{"compound": "TiSn2O6", "space_group": "P4_2/mnm, no. 136", "system": "(110)-oriented surface", "method": "r²SCAN", "E_vac − E_VBM (semilocal DFT) [eV]": 7.87, "electron affinity χ from a semilocal functional [eV]": 5.64}
{"compound": "HfZrO", "space_group": "P2_1/c, no. 14", "system": "(011)-oriented surface", "method": "RPBE", "remark": "on (011), with the saddle 0.08 eV below the gas", "RPBE activation energy for NH3 dissociation from the gas phase [eV]": 0.00}
{"compound": "tetragonal SnO", "method": "r2SCAN+rVV10", "theoretical density [g cm⁻³]": 6.52, "energy above the convex hull of competing phases [meV/atom]": 39, "cohesive energy of the solid [eV per atom]": 4.58, "observed": "density 6.446 g/cm³ (tetragonal, 273 K), cohesive energy 837.1 kJ/mol, or 4.338 eV per atom (standard enthalpy of atomisation at 298 K)"}
{"compound": "LaPdSn2", "space_group": "Cmcm", "system": "(001) surface", "method": "r²SCAN", "vacuum work function [eV]": 3.99}
{"compound": "Mg2NiNb2O8", "space_group": "C2/c, no. 15", "method": "r²SCAN", "G-modulus [GPa]": 72, "modulus of elasticity in tension [GPa]": 188}
{"compound": "Ti3Mn2Au", "space_group": "P4/mmm, no. 123", "method": "r²SCAN", "formation energy [eV per atom]": -0.24}
{"compound": "CuAu-ordered Ga2SbAs", "method": "r2SCAN+rVV10", "theoretical density [g cm⁻³]": 5.49, "energy above the convex hull of competing phases [meV/atom]": 35, "cohesive energy of the solid [eV per atom]": 3.27}
{"compound": "MoNi3", "space_group": "Pmmn, no. 59", "system": "neutral Ni monovacancy (V_Ni)", "method": "r²SCAN", "change in total cell magnetization due to one vacancy [Bohr magnetons]": 0.00}
{"compound": "Bi2TiO5", "space_group": "Cmc21", "method": "GGA-PBEsol", "G-modulus [GPa]": 39, "modulus of elasticity in tension [GPa]": 93}
{"compound": "ZnIn2SnO6", "space_group": "Ibca", "method": "HSE", "net spin moment [μB per atom]": 0.00}
{"compound": "AgZn2AlSe4", "space_group": "I-42m, no. 121", "system": "(001)-oriented surface", "method": "r²SCAN", "surface energy [J m-2]": 0.46}
{"compound": "Ti2Ni3Cu3", "space_group": "Pmm2, no. 25", "method": "r²SCAN", "theoretical density [g cm⁻³]": 8.00, "energy above the convex hull of competing phases [meV/atom]": 27, "cohesive energy of the solid [eV per atom]": 4.64, "electronic density of states at the Fermi level N(EF) [per eV per atom]": 0.48}
{"compound": "Zn5Te4Se", "space_group": "P3m1, no. 156", "system": "Ge-for-Te substitution (Ge_Te)", "method": "the study of a defect (r2SCAN+rVV10, against HSE06's band edges)", "formation energy of the defect with the Fermi level at mid-gap, under growth conditions that favour it [eV]": 1.77}
{"compound": "ZnCoFe4O8", "space_group": "R3m, no. 160", "method": "r²SCAN", "computed energy band gap [eV]": 0.12, "observed": "ZnCoFe4O8 (alloy, Fd-3m): band gap 1.31 eV (diffuse reflectance)"}
{"compound": "CaMg2Cu2", "space_group": "Cmmm", "system": "(110) surface", "method": "r²SCAN", "surface energy [J m-2]": 0.85}
{"compound": "ThRh2Si2", "space_group": "I4/mmm, no. 139", "system": "(001)-oriented surface", "method": "r²SCAN", "vacuum work function [eV]": 2.62}